Simulation summary

With LDA, we obtain for In in Fm-3m an average volume per atom of 24.3 Å³/atom. When In (I4/mmm) is measured, the volume is 25.49 Å³/atom (diffraction).